Simulation summary

SevenNet-l3i5 (machine-learned potential) run on monoclinic MgRuO4Cl (space group C2/m) finished: incompressibility = 16 GPa
SOGGA run on orthorhombic TiNi5 (space group Cmmm) finished: heat of formation = -0.31 eV/atom
r2SCAN+D3(BJ)-ATM run on tetragonal LaPdGeC (space group P4/nmm) finished: heat of formation = -0.50 eV/atom
PET-OMat-S (machine-learned potential) run on rhombohedral Al5PBi2Sb2 (space group R3m), -0.8% biaxial strain in the (0001) plane finished: frequency of the lowest Γ-point optical mode (negative values denote imaginary frequencies) = 29.36 1/cm
PBEsol run on tetragonal InGa4P5 (space group I-4m2) finished: electron effective mass m* = 0.16 m_e
HSE06 run on trigonal GeSi5C6 (space group P31m) (remark: doubtful: it includes the strain energy of another functional's geometry) finished: heat of formation = -0.20 eV/atom
PBEsol run on MnP-type nickel monosilicide, +1% biaxial strain in the (100) plane finished: average volume per atom = 11.9 Å³/atom [observed: unstrained NiSi (Pnma): volume = 12.09 Å³/atom (diffraction)]
PET-MAD-S 1.6 (machine-learned potential) run on tetragonal In4BP5 (space group I-4m2) (remark: without LO-TO splitting) finished: highest-frequency Γ mode without LO–TO splitting = 574 1/cm
LDA run on orthorhombic Au3Ag (space group Pmm2) finished: mean density of states in a window of roughly ±0.4 eV centred on E_F = 0.279 states/eV per atom
r²SCAN run on In2S2Se (space group Immm) (remark: doubtful) finished: harmonic mean of the directional hole effective masses = 1.088 m_e
LDA run on Ca2MgAsSb (space group Cmc21) finished: electron effective mass m* = 0.28 m_e
PBEsol run on zinc-blende beryllium telluride finished: isotropic Poisson ratio (VRH) = 0.225, polycrystalline longitudinal sound velocity = 4.724 km/s, aggregate shear-wave velocity V_S = 2.815 km/s, Debye temperature from elastic constants = 330.6 K